With WC, we obtain for manganese [P6_3/mmc, no. 194] (at 10 GPa, started as P63/mmc) a V/N of 10.1 Å^3/atom. Measurements on Mn (I-43m) at ambient pressure find a volume of 12.21 Å³/atom (298 K, diffraction).

Calculations on α-nitrogen [Pa-3, no. 205] (started as P213) with r2SCAN+D3(BJ) (remark: doubtful: two programs disagree under rev-vdW-DF2) yield a V/N of 19.7 Å^3/atom.

With DFT-r2SCAN, we obtain for Hf2Zr2Pt3Au [Fmm2, no. 42] a V/N of 19.0 Å^3/atom.

With DFT-HSE06, we obtain for ZrNb4Co [P4/mmm, no. 123] a V/N of 17.2 Å^3/atom.

With EAM (force field), we obtain for MoCu [Pm-3m, no. 221] a V/N of 14.2 Å^3/atom.

With DFT-r2SCAN, we obtain for Ga2Sc4N3P3 [P3m1, no. 156] a V/N of 18.0 Å^3/atom.

With rVV10, we obtain for C7H3F2N [P2_1/m, no. 11] a V/N of 11.3 Å^3/atom. Experiment gives it a volume of 11.80 Å³/atom (172 K, diffraction).

With DFT-r2SCAN, we obtain for bismuth trifluoride [P6_3/mmc, no. 194] (at 10 GPa) a V/N of 12.1 Å^3/atom. Experiment gives BiF3 (Fm-3m) at ambient pressure a volume of 12.10 Å³/atom (295 K, diffraction).

Calculations on Ru3IrNiAl5 [P4mm] with DFT-r2SCAN yield a V/N of 13.0 Å^3/atom.

Calculations on Ni8In [I4/mmm, no. 139] (spins ferromagnetic) with DFT-PBEsol yield a V/N of 11.3 Å^3/atom.

Calculations on monoclinic copper germanium sulfide with DFT-r2SCAN yield a V/N of 18.3 Å^3/atom.

With SG4, we obtain for In5BAs4Sb2 [P3m1] a V/N of 27.7 Å^3/atom.

Calculations on Ti2Ir [Fd-3m, no. 227] with DFT-PBEsol yield a V/N of 16.0 Å^3/atom.

Calculations on oxygen [C2/m, no. 12] (at 4.5 GPa) with rev-vdW-DF2 yield a V/N of 9.9 Å^3/atom.

Calculations on TlLiHgTe2 [I-4m2] with DFT-PBEsol yield a V/N of 28.5 Å^3/atom.

With DFT-PBEsol, we obtain for InGa2Sb3 [Imm2, no. 44] a V/N of 30.5 Å^3/atom.